Calculated properties

RuAl (ruthenium monoaluminide) (P213), lattice parameters set to RuSi values / GGA-PBE / theoretical Eg: 0.00 eV [observed: unstrained RuAl (Pm-3m): band gap 0 eV (metallic, no gap)]
lanthanum scandium aluminum oxide (La2ScAlO6) (R-3) / HSE03 / theoretical Eg: 5.95 eV
ordered SnS0.5Se0.5 (Pmm2) / PBE+rVV10L / theoretical Eg: 0.00 eV
ScCu3Se3 (R-3), +1.5% biaxial strain in the (0001) plane / vdW-DF-cx / theoretical Eg: 1.01 eV
C4HfSi3 (P3m1) / revPBE / theoretical Eg: 0.95 eV
MgSiAs2 (P3m1) / HSEsol / theoretical Eg: 0.00 eV [observed: MgSiAs2 (I-42d): band gap 1.83 eV]
CrZnTe2 (R-3m) / HSE (remark: not the ground state) / theoretical Eg: 0.00 eV
TiMn4Al8 intermetallic (I4/mmm) / GGA-PBE / theoretical Eg: 0.00 eV
cadmium manganese telluride (Cd3MnTe4) (Pmm2) / r²SCAN / theoretical Eg: 1.46 eV
zinc-blende AlAs (F-43m) / GW (G₀W₀@PBE) / theoretical Eg: 2.05 eV [observed: band gap 2.2 eV (zinc blende, 300 K)]
Co2OTe (P21/m) / LAK / theoretical Eg: 0.00 eV
N4O3Si3Y2 (P-421m) / HSE06@PBE / theoretical Eg: 4.16 eV
ordered Mg0.5Zn0.5O (P3m1), P3m1 ordering, 12% unlike pairs / HSE06@PBE / theoretical Eg: 3.06 eV [observed: Mg0.5Zn0.5O (alloy): band gap 4.5 eV (film, metastable solid solution)]
BaSrZr2O6 (P4/mmm), -3% biaxial strain in the (001) plane / WC / theoretical Eg: 3.16 eV
CuI2P2Ru2 (F-43m), -1% axial strain in the [111] direction / RPBE / theoretical Eg: 0.00 eV
lanthanum iron silicide (LaFe3Si2) (P6/mmm), ε_biax = +2.4% in the (0001) plane, all other strains zero / GGA-PBE / theoretical Eg: 0.00 eV
potassium zinc sulfide (K6ZnS4) (P63mc), lattice parameters set to K6ZnSe4 values / DFT-LDA / theoretical Eg: 1.59 eV
Ca2ZrPbO6 (P4/mmm) / HSE06@PBE / theoretical Eg: 3.46 eV
lead molybdenum tungsten oxide (Pb2MoWO8) (I-4), -2% axial strain in the [110] direction / HSE06@PBE / theoretical Eg: 3.95 eV
RuCoSnAl intermetallic (P4mm), -2% equibiaxial strain in (001) / r²SCAN / theoretical Eg: 0.00 eV
Pd2Au7Sn3 intermetallic (P3m1) / GGA-PBE / theoretical Eg: 0.00 eV
SnC (tin monocarbide) (P63mc) / DFT-LDA / theoretical Eg: 0.88 eV
titanium niobium chloride (TiNbCl6) (Fm-3m) / GGA-PBE / theoretical Eg: 0.00 eV
Ge2O6SnTi (Fm-3m), at p = 3 GPa / PBEsol+SOC / theoretical Eg: 1.86 eV